1. PbSnO3 (P4mm, no. 99): rSCAN theoretical minimum vertical band gap 2.928 eV [experiment: PbSnO3 (Fd-3m): band gap = 2.8 eV (powder, UV-vis diffuse reflectance)]
2. MgMn4S4Te (I-4m2, no. 119): MACE-MPA-0 (machine-learned potential) enthalpy of formation -0.63 eV per atom
3. Y5Ga3 (P63/mcm): PET-OMAD-S (machine-learned potential) cell volume per atom 25.3 A^3/atom [experiment: Y5Ga3 (P4/ncc): volume = 25.85 Å³/atom (diffraction)]
4. C2H6N4Se2 (P21/c, no. 14), under 1.5 GPa pressure: PET-MAD-S 1.6+D3(BJ) (machine-learned potential) lowest q = 0 optical phonon frequency ν_opt (minus sign if imaginary) 64.83 1/cm
5. O (C2/m), at 3 GPa: rev-vdW-DF2 theoretical minimum vertical band gap 0.965 eV
6. AgSbTe2 (Cmmm, no. 65): PET-MAD-S 1.6 (machine-learned potential) G_Hill 23.07 GPa, aggregate Young's modulus Y (VRH) 59.80 GPa, Voigt-Reuss-Hill Poisson ratio ν_VRH 0.296, polycrystalline longitudinal sound velocity 3.326 km s⁻¹, shear sound speed (polycrystalline) 1.790 km s⁻¹, θ_D from the mean sound velocity 196.0 K [experiment: AgSbTe2 (alloy, Fm-3m): longitudinal speed of sound = 2.758 km/s (97% dense, ultrasonic pulse-echo), transverse speed of sound = 1.629 km/s (97% dense, ultrasonic pulse-echo)]
7. Mn2Co4AlGe (R-3m, no. 166): r²SCAN cell volume per atom 11.4 A^3/atom
8. PbB2F8 (P-3m1, no. 164): r2SCAN+rVV10 mass density 4.590 g/cm3, average distance from each atom to its closest neighbor 1.497 angstrom, unit-cell parameter a 5.860 angstrom, unit-cell parameter c 4.633 angstrom, ⟨d_NN⟩ (Pb site, 6-fold coordination) 2.461 angstrom
9. Ca3Mg2Li2P4 (P-3m1, no. 164): HSE06 strong-absorption onset (α = 10 μm⁻¹) 3.026 eV, spectral reflectance at 589 nm 24.37 %, index of refraction n for 589 nm light 2.950, extinction coefficient k at 589 nm 0.000, index of refraction n for 193 nm light 1.917, extinction coefficient k at 193 nm 2.416
10. V4CoNi4 (I4/mmm, no. 139): vdW-DF-cx density of electronic states g(E) within roughly 0.2 eV on either side of the Fermi level 1.377 states/eV per atom
11. HfNbF6 (I4/mmm): OFR2 density of electronic states g(E) within roughly 0.4 eV on either side of the Fermi level 0.873 states/eV per atom
12. CsCl-type RhIn (Pm-3m, no. 221), (001)-plane biaxial strain: -1.5%: PET-OMAD-S (machine-learned potential) cell volume per atom 16.3 A^3/atom [experiment: unstrained RhIn (Pm-3m): volume = 16.32 Å³/atom (diffraction)]
13. AuSbTe2 (Cmmm, no. 65): WC cell volume per atom 26.4 A^3/atom
14. FePt3Ni8 (P2/m): EAM (force field) G_Hill 65.97 GPa, aggregate Young's modulus Y (VRH) 178.7 GPa, Voigt-Reuss-Hill Poisson ratio ν_VRH 0.355, polycrystalline longitudinal sound velocity 4.681 km s⁻¹, shear sound speed (polycrystalline) 2.220 km s⁻¹, θ_D from the mean sound velocity 329.6 K
15. C12H10O2 (P21/c): r2SCAN+D4 cell volume per atom 9.9 A^3/atom [experiment: volume = 10.25 Å³/atom (150 K, diffraction)]
16. Be2CdZn2Se5 (I-4m2, no. 119): GGA-PBEsol cell volume per atom 21.1 A^3/atom
17. SrLaCu2Al12 (I4/mmm, no. 139): r²SCAN cell volume per atom 19.4 A^3/atom
18. Ta4Ir3 (P6/mmm, no. 191): MACE-MPA-0 (machine-learned potential) G_Hill 72.03 GPa, aggregate Young's modulus Y (VRH) 198.6 GPa, second-order elastic constant C11 426.6 GPa, second-order elastic constant C12 223.5 GPa, second-order elastic constant C13 182.4 GPa, second-order elastic constant C33 423.8 GPa
19. cubic Ba2BiTaO6 (Fm-3m, no. 225): N12-SX theoretical electronic band gap 3.91 eV [experiment: Ba2BiTaO6 (R-3): band gap = 3.2 eV (film, 40 nm, optical absorption)]
20. SnPb7Se4Te4 (Pm): LDA theoretical minimum vertical band gap 0.341 eV
21. Sr2IrNi (R3m): optB86b-vdW (remark: doubtful: it includes the strain energy of another functional's geometry) enthalpy of formation -0.19 eV per atom
22. Pb2HfNbO6 (Fm-3m, no. 225): r²SCAN cell volume per atom 13.7 A^3/atom
23. Sr2HfNiO6 (Fm-3m, no. 225): GGA-PBEsol theoretical electronic band gap 0.67 eV
24. monoclinic Cr3Te4: BEEF-vdW (remark: doubtful: it includes the strain energy of another functional's geometry) enthalpy of formation -0.16 eV per atom